{"formula": "K2CN2", "sg": "C2/m", "xc": "DFT-HSE06", "calculated bandgap energy [eV]": 4.61}
{"formula": "trigonal CsVMoCl6", "sg": "No. 156", "xc": "r²SCAN+U", "ρ_calc [g cm⁻³]": 2.87, "formation energy with respect to competing phases [meV/atom]": 12}
{"formula": "ZrMn2N", "sg": "P4/mmm", "xc": "r²SCAN+rVV10", "atomic volume [Å3/atom]": 13.2}
{"formula": "trigonal MnSiF6", "sg": "No. 149", "xc": "r²SCAN+U", "ρ_calc [g cm⁻³]": 3.62}
{"formula": "CoSbF6", "sg": "R-3", "xc": "r²SCAN+U", "ρ_calc [g cm⁻³]": 4.22}
{"formula": "cubic Na6VI8", "sg": "No. 225", "xc": "r²SCAN+rVV10", "ρ_calc [g cm⁻³]": 3.95, "formation energy with respect to competing phases [meV/atom]": 18, "E_coh [eV per atom]": 2.89}
{"formula": "enargite-type Cu3PSe4", "xc": "r²SCAN+rVV10", "atomic volume [Å3/atom]": 20.1, "measured": "volume 20.45 Å³/atom (diffraction)"}
{"formula": "tetragonal Ba2AuNbO6", "sg": "No. 87", "xc": "DFT-HSE06", "magnetic moment per atom [μB/atom]": 0.00}
{"formula": "monoclinic Na2NiOsO6", "sg": "No. 14", "xc": "r²SCAN+U", "ΔE_f [eV per atom]": -1.44}
{"formula": "CdNiTc2O6", "sg": "R3", "xc": "r²SCAN+U", "magnetic moment per atom [μB/atom]": 0.20}
{"formula": "tetragonal Ba2GdTaO6", "sg": "No. 87", "xc": "DFT-r2SCAN", "atomic volume [Å3/atom]": 15.4}
{"formula": "tetragonal LaAsTe", "sg": "No. 139", "xc": "DFT-PBE", "calculated bandgap energy [eV]": 0.00}
{"formula": "tetragonal Na3Li4Ca4Bi5(120) surface", "sg": "No. 82", "xc": "RPBE", "energy of adsorption of OH (GGA-RPBE) [eV]": -1.57}
{"formula": "tetragonal Ba2RhIrN2", "sg": "No. 139", "xc": "r²SCAN+rVV10", "atomic volume [Å3/atom]": 21.1}
{"formula": "rhombohedral RbLa2AgSe4", "sg": "No. 166", "xc": "DFT-HSE06", "calculated bandgap energy [eV]": 2.81}
{"formula": "cubic Ag3VS4", "sg": "No. 215", "xc": "r²SCAN+rVV10", "minimum of the donor d character at the valence band edge and the acceptor d character at the conduction band edge [%]": 29}
{"formula": "Na3AuO", "sg": "Pm-3m", "xc": "r²SCAN+rVV10", "atomic volume [Å3/atom]": 18.4}
{"formula": "Ca2CdAsP", "sg": "Cmc21", "xc": "DFT-HSE06", "calculated direct band gap [eV]": 1.80}
{"formula": "trigonal Ag2PdCl6", "sg": "No. 162", "xc": "DFT-HSE06", "calculated direct band gap [eV]": 1.73}
{"formula": "BC3", "sg": "R-3m", "xc": "rev-vdW-DF2", "calculated bandgap energy [eV]": 0.00}
{"formula": "triclinic Li3MgTaO5", "sg": "No. 2", "xc": "DFT-HSE06", "calculated direct band gap [eV]": 5.93}
{"formula": "orthorhombic PaOs2IrB2", "sg": "No. 65", "xc": "DFT-PBEsol", "ρ_calc [g cm⁻³]": 17.40, "density of states at the Fermi level [per eV per atom]": 0.59}
{"formula": "rhombohedral Ni3Se2", "sg": "No. 155", "xc": "DFT-r2SCAN", "ρ_calc [g cm⁻³]": 7.47, "formation energy with respect to competing phases [meV/atom]": -21, "E_coh [eV per atom]": 4.09, "density of states at the Fermi level [per eV per atom]": 0.43, "measured": "density 7.2 g/cm³ (rhombohedral, pycnometer)"}
{"formula": "Rb4Pb3P4S15", "sg": "P1", "xc": "DFT-PBEsol", "ρ_calc [g cm⁻³]": 3.66}
{"formula": "Ba2Ti2Nb3O9", "sg": "P4/mmm", "xc": "DFT-r2SCAN", "ΔE_f [eV per atom]": -2.97}
{"formula": "monoclinic AlCr2SeCl7", "sg": "No. 8", "xc": "r²SCAN+rVV10", "maximum atomic magnetic moment μ_max [Bohr magnetons]": 2.76, "μ_0M [T]": 0.00, "energy of the lowest non-ferromagnetic order relative to the ferromagnetic state [meV per magnetic atom]": -3}
{"formula": "tetragonal RbOH·2H2O", "sg": "No. 99", "xc": "r²SCAN+rVV10", "atomic volume [Å3/atom]": 9.5}
{"formula": "cubic XeKr", "sg": "No. 225", "xc": "DFT-PBE", "calculated direct band gap [eV]": 6.38}
{"formula": "tetragonal Ba2TeCl3", "sg": "No. 139", "xc": "DFT-PBE", "atomic volume [Å3/atom]": 35.6}
{"formula": "BaZr(BO3)2", "sg": "R-3", "xc": "r²SCANh", "ΔE_f [eV per atom]": -3.20}
{"formula": "cubic Gd3BSb", "sg": "No. 221", "xc": "DFT-r2SCAN", "atomic volume [Å3/atom]": 25.7}
{"formula": "rhombohedral Li2TiV3O8", "sg": "No. 166", "xc": "DFT-r2SCAN", "ρ_calc [g cm⁻³]": 4.03, "formation energy with respect to competing phases [meV/atom]": 9, "E_coh [eV per atom]": 5.94}